DFT results

Cd$_{2}$HgS$_{2}$Se (P3m1), -2.4% biaxial strain in the (0001) plane | Stillinger-Weber (force field) | strain energy: 11.74 meV per atom | average in-plane stress (tensile positive): -3.113 GPa
La2WO6 (I-42m), +2% biaxial strain in the (001) plane, other dimensions held | DFT (PBE) | calculated bandgap energy: 4.08 eV
Ti$_{2}$SrSnO$_{6}$ (P4mm) | MACE-MPA-0 (machine-learned potential) (remark: doubtful: it relaxed to a cell whose proportions differ from the given one's by over 8%) | lowest zone-center optical phonon frequency (negative if imaginary): -56.44 cm⁻¹
ordered Ta$_{0.5}$Nb$_{0.5}$N (P-6m2) | DFT (PBE) | formation energy: -1.36 eV per atom
D03 AlFe$_{3}$ | PET-OMat-S (machine-learned potential) | G$_{VRH}$: 48.29 GPa | aggregate Young's modulus Y (VRH): 128.9 GPa | C11: 140.8 GPa | C12: 124.7 GPa | C44: 124.8 GPa | VRH Poisson's ratio: 0.335 [experiment: Young's modulus 141 GPa, C11 179 GPa (sound velocities), C12 131 GPa (sound velocities), C44 138 GPa (sound velocities)]
T2-Mo$_{5}$B$_{2}$Si | PET-OMat-S (machine-learned potential) | V/N: 12.7 Å^3/atom [experiment: volume 12.47 Å³/atom (diffraction)]
SnHfW$_{2}$Te$_{8}$ (C2/m) | DFT (PBE) | calculated bandgap energy: 0.00 eV
SnSbCl (P3m1), at 6 GPa | DFT-LDA | V/N: 25.1 Å^3/atom
Au$_{4}$Li$_{12}$SO$_{11}$ (Amm2), +1.5% uniaxial strain along [010] | DFT (PBEsol) | maximum distance from Au to its first-shell neighbors: 2.239 angstrom | mean lateral strain ε$_{lat}$: -0.436 %
CdIn2O4 (Fd-3m), on the lattice of CdGa2O4 | PBE+D3(BJ) | electron effective mass m*: 0.22 m₀
MoN (P6$_{3}$/mmc), +1.5% shear strain between [11-20] and [1-100] | DFT (PBEsol) | mean density of states in a window of roughly ±0.2 eV centred on E$_{F}$: 0.384 states/eV per atom | strain energy: 1.549 meV per atom | tangential stress: 3.207 GPa
VI$_{2}$ (P-3m1) | LDA+U | directional harmonic mean hole mass ⟨1/m$_{h}$*⟩⁻¹: 2.015 m₀ | maximum site-projected spin moment: 2.713 μ_B
K4AgAuBi2 (C2/m), +1% biaxial strain in the (100) plane, other dimensions held | SevenNet-0 (machine-learned potential) | strain energy: 0.640 meV per atom | average in-plane stress (tensile positive): 0.276 GPa
AlNbO4 (P-4m2) | HSE06 hybrid DFT | calculated minimum direct band gap: 3.473 eV
Ni$_{3}$Pd (P4/mmm) | PET-OMat-S (machine-learned potential) | bulk elastic modulus: 191 GPa
SnIn$_{2}$Ag$_{9}$ (P2/m) | DFT (PBEsol) | formation energy: -0.05 eV per atom